In experiments on NiAs (Cmc21), a = 10.857, b = 6.268, c = 5.034 Å (diffraction, on the paper's own axes). In experiments on NiAs (nickeline, P63/mmc), the density is 7.8 g/cm³ (printed as specific gravity).
Task: estimate the PBE result for NiAs (Cmc2₁, no. 36).
Answer: ρ 7.636 g/cm³, mean nearest-neighbour (NN) spacing 2.427 Å, unit cell dimension a 10.94 Å, b lattice parameter 6.312 Å, c-axis lattice parameter 5.051 Å and smallest separation between any nickel atom and another atom 2.425 Å

Task: estimate the PBEsol result for ordered ZnS₀.₅Se₀.₅ (R3m, no. 160).
Answer: ρ 4.836 g/cm³, mean nearest-neighbour (NN) spacing 2.349 Å, unit cell dimension a 3.885 Å, c-axis lattice parameter 19.05 Å and average nearest-neighbor distance at the 4-coordinate Zn site 2.381 Å

Q: What does PBE+D3(BJ) give for TaMoSe₄ (P3̄m1, no. 164)?
A: The ρ is 7.978 g/cm³, the mean nearest-neighbour (NN) spacing is 2.562 Å, the unit cell dimension a is 3.354 Å, the c-axis lattice parameter is 25.34 Å and the average nearest-neighbor distance at the 6-coordinate Ta site is 2.582 Å.

Task: estimate the PBEsol result for AgCu₂Ga (F4̄3m, no. 216).
Answer: ρ 9.322 g/cm³, mean nearest-neighbour (NN) spacing 2.602 Å, unit cell dimension a 6.010 Å and average nearest-neighbor distance at the 8-coordinate Ga site 2.602 Å

As measured, PbTiO3 (P4mm) has a density of 7.78 g/cm³ (ceramic).
Task: estimate the r2SCAN result for PbTiO₃ (Amm2, no. 38).
Answer: ρ 8.004 g/cm³, mean nearest-neighbour (NN) spacing 1.989 Å, unit cell dimension a 3.907 Å, b lattice parameter 5.621 Å and c-axis lattice parameter 5.726 Å

In experiments on LaTiO3 (Pm-3m), a = 3.92 Å (diffraction).
Q: What does PBEsol give for cubic LaTiO3 (Pm-3m)?
A: The ρ is 6.563 g/cm³, the mean nearest-neighbour (NN) spacing is 2.113 Å, the unit cell dimension a is 3.902 Å and the average nearest-neighbor distance at the 6-coordinate Ti site is 1.951 Å.

Task: estimate the PBEsol result for BaSc₂NbO₆ (R32, no. 155).
Answer: ρ 5.304 g/cm³, mean nearest-neighbour (NN) spacing 2.016 Å, unit cell dimension a 5.678 Å, c-axis lattice parameter 14.00 Å and average nearest-neighbor distance at the 3-coordinate Ba site 2.498 Å

Task: estimate the PBE+D3(BJ) result for Na₂PbSiO₄ (Pmmm, no. 47).
Answer: ρ 6.157 g/cm³, mean nearest-neighbour (NN) spacing 2.070 Å, unit cell dimension a 2.841 Å, b lattice parameter 4.358 Å, c-axis lattice parameter 7.521 Å and average nearest-neighbor distance at the 4-coordinate Na site 2.259 Å

In experiments on unstrained PbS (galena, Fm-3m), the density is 7.597 g/cm³ (at STP).
Task: estimate the PBEsol result for galena (PbS) (Fm-3m) (+2.4% uniaxial strain along [001]).
Answer: ρ 7.577 g/cm³, mean nearest-neighbour (NN) spacing 2.945 Å, minimum first-shell distance around Pb 2.945 Å, longest center-to-vertex distance in the Pb coordination polyhedron 3.023 Å and average strain perpendicular to the loading direction -0.225 %

Q: What does PBE give for Pb2CdS3 (P-3m1)?
A: The ρ is 6.935 g/cm³, the mean nearest-neighbour (NN) spacing is 2.887 Å, the unit cell dimension a is 4.129 Å, the c-axis lattice parameter is 10.10 Å and the average nearest-neighbor distance at the 6-coordinate S site is 2.921 Å.

Task: estimate the r2SCAN result for In4P2AsSb (C2).
Answer: ρ 5.208 g/cm³, mean nearest-neighbour (NN) spacing 2.616 Å, unit cell dimension a 8.653 Å, b lattice parameter 24.46 Å, c-axis lattice parameter 6.118 Å and lattice angle β of the conventional cell 135.0 degrees

In experiments on BaFe4Sb12 (Im-3), a = 9.18 Å (powder, 3 K, diffraction).
Task: estimate the PBEsol result for BaFe4Sb12 (Im-3).
Answer: ρ 8.015 g/cm³, mean nearest-neighbour (NN) spacing 2.586 Å, unit cell dimension a 9.105 Å and average nearest-neighbor distance at the 12-coordinate Ba site 3.418 Å

Experimentally, LaOF (P4/nmm) has a = 4.08, c = 5.798 Å (298 K, powder XRD). Experimentally, LaOF (CaF2 type, Fm-3m) has a density of 6 g/cm³ (X-ray density from lattice constants, X-ray diffraction).
Q: What does PBEsol give for LaOF (P4/nmm, no. 129)?
A: The ρ is 6.959 g/cm³, the mean nearest-neighbour (NN) spacing is 2.392 Å, the unit cell dimension a is 3.608 Å, the c-axis lattice parameter is 6.376 Å and the average nearest-neighbor distance at the 13-coordinate O site is 2.841 Å.

Q: What does PBE+D3(BJ) give for LaIBr (P6₃mc, no. 186)?
A: The ρ is 5.330 g/cm³ and the mean nearest-neighbour (NN) spacing is 3.107 Å.

Experiment gives ZnO (phase not stated) a density of 5606 kg/m³ (hexagonal).
Q: What does LDA give for BCT-ZnO?
A: The ρ is 5.686 g/cm³, the mean nearest-neighbour (NN) spacing is 1.914 Å, the unit cell dimension a is 5.440 Å, the c-axis lattice parameter is 3.211 Å and the smallest separation between any zinc atom and another atom is 1.914 Å.

Experiment gives unstrained Si3N4 (γ (cubic spinel), Fd-3m) a density of 4.012 g/cm³ (polycrystal).
Task: estimate the PBEsol result for gamma-Si3N4 (Fd-3m) (-0.8% biaxial strain in the (001) plane).
Answer: ρ 4.061 g/cm³, mean nearest-neighbour (NN) spacing 1.797 Å, minimum first-shell distance around N 1.769 Å, longest center-to-vertex distance in the N coordination polyhedron 1.885 Å and (001) out-of-plane strain 0.573 %

When unstrained HfN (NaCl type, Fm-3m) is measured, the density is 13.8 g/cm³ (X-ray density).
Task: estimate the PBE result for B1 HfN ((001)-plane biaxial strain: -0.8%).
Answer: ρ 13.89 g/cm³, mean nearest-neighbour (NN) spacing 2.249 Å, minimum first-shell distance around N 2.249 Å, longest center-to-vertex distance in the N coordination polyhedron 2.274 Å and (001) out-of-plane strain 0.316 %

Experimentally, CO2 (solid, Pa-3) has a density of 1.53 g/cm³.
Task: estimate the PBE result for CO₂ (I4̄m2, no. 119).
Answer: ρ 2.966 g/cm³, mean nearest-neighbour (NN) spacing 1.399 Å, unit cell dimension a 7.095 Å, c-axis lattice parameter 3.916 Å and average nearest-neighbor distance at the 4-coordinate C site 1.400 Å

Task: estimate the rVV10 result for Si₂SeCTe₅ (P3m1, no. 156).
Answer: ρ 5.534 g/cm³, mean nearest-neighbour (NN) spacing 2.756 Å, unit cell dimension a 4.004 Å and c-axis lattice parameter 16.96 Å

Task: estimate the PBEsol result for Cu₂Mn₃VO₈ (R3̄m, no. 166).
Answer: ρ 5.688 g/cm³, mean nearest-neighbour (NN) spacing 1.942 Å, unit cell dimension a 5.753 Å, c-axis lattice parameter 14.38 Å and average nearest-neighbor distance at the 4-coordinate Cu site 1.962 Å

Task: estimate the rev-vdW-DF2 result for ordered Sn₀.₇₅Ge₀.₂₅Te₂ (P2/m, no. 10).
Answer: ρ 6.603 g/cm³, mean nearest-neighbour (NN) spacing 3.015 Å, unit cell dimension a 7.449 Å, b lattice parameter 4.328 Å, c-axis lattice parameter 11.31 Å and lattice angle β of the conventional cell 90.34 degrees

In experiments on BaNi2V2O8 (R-3), a = 5.028, c = 22.345 Å.
Q: What does PBEsol give for BaNi₂V₂O₈ (R3̄, no. 148)?
A: The ρ is 5.055 g/cm³, the mean nearest-neighbour (NN) spacing is 1.852 Å, the unit cell dimension a is 4.941 Å, the c-axis lattice parameter is 22.59 Å and the average nearest-neighbor distance at the 4-coordinate V site is 1.730 Å.

Q: What does PBEsol give for Y₂PtSnO₆ (R3̄, no. 148)?
A: The ρ is 7.153 g/cm³, the mean nearest-neighbour (NN) spacing is 2.132 Å, the unit cell dimension a is 5.679 Å, the c-axis lattice parameter is 14.65 Å and the average nearest-neighbor distance at the 3-coordinate Y site is 2.208 Å.

Q: What does r2SCAN give for In3GaPSb3 (Amm2)?
A: The ρ is 5.410 g/cm³, the mean nearest-neighbour (NN) spacing is 2.617 Å, the unit cell dimension a is 4.436 Å, the b lattice parameter is 8.902 Å, the c-axis lattice parameter is 12.60 Å and the average nearest-neighbor distance at the 4-coordinate P site is 2.606 Å.

Q: What does PBE give for GeZr3O8 (C222)?
A: The ρ is 4.814 g/cm³, the mean nearest-neighbour (NN) spacing is 1.999 Å, the unit cell dimension a is 5.574 Å, the b lattice parameter is 10.51 Å, the c-axis lattice parameter is 5.587 Å and the average nearest-neighbor distance at the 6-coordinate Ge site is 1.953 Å.

Task: estimate the PBE+D3(BJ) result for SnPtS₄ (P2/m, no. 10).
Answer: ρ 6.095 g/cm³, mean nearest-neighbour (NN) spacing 2.430 Å, unit cell dimension a 5.300 Å, b lattice parameter 3.632 Å, c-axis lattice parameter 6.257 Å and lattice angle β of the conventional cell 90.77 degrees

Task: estimate the PBEsol result for BaSnF6 (R-3).
Answer: ρ 3.530 g/cm³, mean nearest-neighbour (NN) spacing 2.053 Å, unit cell dimension a 6.168 Å, c-axis lattice parameter 15.85 Å and average nearest-neighbor distance at the 6-coordinate Ba site 2.579 Å

Task: estimate the PBEsol result for HfSi₃O₈ (C2, no. 5) (P = 9 GPa).
Answer: ρ 5.716 g/cm³, mean nearest-neighbour (NN) spacing 1.662 Å and average nearest-neighbor distance at the 4-coordinate Hf site 2.071 Å

Task: estimate the PBEsol result for NbTiSi₄ (Amm2, no. 38).
Answer: ρ 4.894 g/cm³, mean nearest-neighbour (NN) spacing 2.505 Å, unit cell dimension a 3.579 Å, b lattice parameter 3.527 Å, c-axis lattice parameter 13.61 Å and average nearest-neighbor distance at the 10-coordinate Nb site 2.699 Å

Q: What does PBEsol give for Ba₂PbSnO₆ (Fm3̄m, no. 225)?
A: The ρ is 7.786 g/cm³, the mean nearest-neighbour (NN) spacing is 2.248 Å, the unit cell dimension a is 8.407 Å and the average nearest-neighbor distance at the 6-coordinate Pb site is 2.148 Å.

Task: estimate the PBEsol result for siegenite (CoNi₂S₄) ((001)-plane biaxial strain: +1.2%).
Answer: ρ 5.054 g/cm³, mean nearest-neighbour (NN) spacing 2.152 Å, minimum first-shell distance around Co 2.112 Å, longest center-to-vertex distance in the Co coordination polyhedron 2.112 Å and (001) out-of-plane strain -0.930 %

In the lab, BaSe (Fm-3m) shows a density of 5.02 g/cm³ (B1) and a = 6.59 Å (powder, X-ray diffraction).
Q: What does r2SCAN give for rock-salt BaSe (Fm3̄m, no. 225)?
A: The ρ is 4.835 g/cm³, the mean nearest-neighbour (NN) spacing is 3.337 Å, the unit cell dimension a is 6.673 Å and the average nearest-neighbor distance at the 6-coordinate Se site is 3.337 Å.